Calculated properties

Q: What does MACE-MPA-0 (machine-learned potential) give for orthorhombic VSi$_4$C$_4$Sn (Imm2) (remark: without LO-TO splitting)?
A: The highest phonon wavenumber at q = 0 (without LO–TO splitting) is 743 cm-1.

Task: estimate the SevenNet-l3i5 (machine-learned potential) result for CaMnF4 (I4/mcm) (+2.4% biaxial strain in the (001) plane) (remark: without LO-TO splitting).
Answer: highest phonon wavenumber at q = 0 (without LO–TO splitting) 415 cm-1

Q: What does LDA give for rhombohedral SbAs (R3m) (+3% shear strain between [11-20] and [0001]) (remark: without LO-TO splitting)?
A: The highest phonon wavenumber at q = 0 (without LO–TO splitting) is 178 cm-1.

Q: What does PBE give for orthorhombic hafnium silicide HfSi (Cmmm) (remark: without LO-TO splitting)?
A: The highest phonon wavenumber at q = 0 (without LO–TO splitting) is 312 cm-1.

Q: What does LDA give for rhombohedral TiMg$_2$SiO$_6$ (R3) (remark: doubtful; without LO-TO splitting)?
A: The highest phonon wavenumber at q = 0 (without LO–TO splitting) is 740 cm-1.

Q: What does PBEsol give for hexagonal ZrP (remark: without LO-TO splitting)?
A: The highest phonon wavenumber at q = 0 (without LO–TO splitting) is 393 cm-1.

Q: What does PET-MAD-S 1.6 (machine-learned potential) give for orthorhombic cesium gold silver chloride CsAuAgCl$_3$ (Ama2) (remark: without LO-TO splitting)?
A: The highest phonon wavenumber at q = 0 (without LO–TO splitting) is 319 cm-1.

Q: What does PET-OMat-S+D3(BJ) (machine-learned potential) give for monoclinic SbTaBr$_8$ (P2/m) (remark: without LO-TO splitting)?
A: The highest phonon wavenumber at q = 0 (without LO–TO splitting) is 248 cm-1.

Task: estimate the PET-OMat-S (machine-learned potential) result for CuInSe2 (P-4m2) (-2% biaxial strain in the (001) plane) (remark: without LO-TO splitting).
Answer: highest phonon wavenumber at q = 0 (without LO–TO splitting) 205 cm-1
Experiment gives unstrained CuInSe2 (I-42d) a highest zone-centre phonon of 212 cm⁻¹ (unpolarised far-infrared reflectivity).

Q: What does r2SCAN give for SnCaHf2O6 (Amm2) (remark: without LO-TO splitting)?
A: The highest phonon wavenumber at q = 0 (without LO–TO splitting) is 795 cm-1.

Q: What does PBE give for fluorite-type LaH$_2$ (Fm-3m) (+0.75% uniaxial strain along [001]) (remark: without LO-TO splitting)?
A: The highest phonon wavenumber at q = 0 (without LO–TO splitting) is 936 cm-1.

Q: What does r2SCAN give for wurtzite ZnSe (P6$_3$mc) (remark: without LO-TO splitting)?
A: The highest phonon wavenumber at q = 0 (without LO–TO splitting) is 214 cm-1.
In experiments on ZnSe (zinc blende, F-43m), the highest zone-centre phonon is 205 cm⁻¹ (powder, 300 K, Raman scattering).

Task: estimate the PBE result for rhombohedral ZnHgSeTe (R3m) (-1.2% biaxial strain in the (0001) plane) (remark: without LO-TO splitting).
Answer: highest phonon wavenumber at q = 0 (without LO–TO splitting) 194 cm-1

Task: estimate the PBE result for an isolated sheet of Sb$_2$SeTe$_2$ (remark: without LO-TO splitting).
Answer: highest phonon wavenumber at q = 0 (without LO–TO splitting) 181 cm-1

Q: What does SevenNet-0 (machine-learned potential) give for orthorhombic Cu$_6$AlSn intermetallic (Pmm2) (remark: without LO-TO splitting)?
A: The highest phonon wavenumber at q = 0 (without LO–TO splitting) is 271 cm-1.

Task: estimate the PBE result for MoP (P-6m2) (remark: without LO-TO splitting).
Answer: highest phonon wavenumber at q = 0 (without LO–TO splitting) 399 cm-1
In the lab, MoP (P-6m2) shows a highest zone-centre phonon of 409 cm⁻¹ (single crystal, Raman at room temperature).

Q: What does LDA give for wurtzite CuCl (P63mc) (-3% biaxial strain in the (0001) plane) (remark: without LO-TO splitting)?
A: The highest phonon wavenumber at q = 0 (without LO–TO splitting) is 306 cm-1.
When unstrained CuCl (F-43m) is measured, the highest zone-centre phonon is 166 cm⁻¹ (4.2 K, inelastic neutron scattering).

Q: What does PBE give for β-Si$_3$N$_4$ (P6$_3$/m) (started as P63/m) (remark: without LO-TO splitting)?
A: The highest phonon wavenumber at q = 0 (without LO–TO splitting) is 1027 cm-1.
Experiment gives it a highest zone-centre phonon of 1045 cm⁻¹ (beta, ceramic, 300 K, micro-Raman).

Q: What does MACE-MPA-0 (machine-learned potential) give for Bi2ScAlO6 (P4/mmm) (remark: without LO-TO splitting)?
A: The highest phonon wavenumber at q = 0 (without LO–TO splitting) is 700 cm-1.

Q: What does r2SCAN give for ScPtSb (F-43m) (on the lattice of ScNiSb) (remark: without LO-TO splitting)?
A: The highest phonon wavenumber at q = 0 (without LO–TO splitting) is 290 cm-1.

Q: What does PBEsol give for rhombohedral PbCO$_3$ (R3m) (remark: without LO-TO splitting)?
A: The highest phonon wavenumber at q = 0 (without LO–TO splitting) is 1365 cm-1.
In experiments on PbCO3 (Pnma), the highest zone-centre phonon is 1477 cm⁻¹ (298 K, Raman spectroscopy).

Q: What does PET-OMAD-S+D3(BJ) (machine-learned potential) give for rhombohedral WS$_2$ (+3.6% shear strain between [1-100] and [0001]) (remark: without LO-TO splitting)?
A: The highest phonon wavenumber at q = 0 (without LO–TO splitting) is 433 cm-1.
When WS2 (P63/mmc) is measured, the highest zone-centre phonon is 438 cm⁻¹ (at 300 K, by infrared reflectance, on a pressed pellet).

Q: What does r2SCAN give for orthorhombic scandium indium nitride ScInN$_2$ (Pmn2$_1$) (+0.8% uniaxial strain along [001]) (remark: without LO-TO splitting)?
A: The highest phonon wavenumber at q = 0 (without LO–TO splitting) is 626 cm-1.

Task: estimate the LDA result for monoclinic Pb$_2$SSe (C2/m) (remark: without LO-TO splitting).
Answer: highest phonon wavenumber at q = 0 (without LO–TO splitting) 207 cm-1